Simulation summary

formula, symmetry, system, theory, remark, result, expt.
WAsI, P-6m2, at a pressure of 4 GPa, LDA, -, calculated energy band gap 0.00 eV, -
Pt2SeTe3, P1, -, rev-vdW-DF2, -, DOS within ~0.4 eV of EF 0.356 states/eV per atom, -
MgCd3Zn2O6, P3m1, P3m1 order with 0% unlike pairs, PBE+D4, doubtful: it includes the strain energy of another functional's geometry, energy measured from that of the P3m1 ordering with an unlike-pair fraction of 25% -2.898 meV/atom, -
VO2, I41/amd, -, PET-OMat-S (machine-learned potential), -, atomic volume 11.4 Å³/atom, VO2 (P21/c): volume 9.79 Å³/atom (diffraction)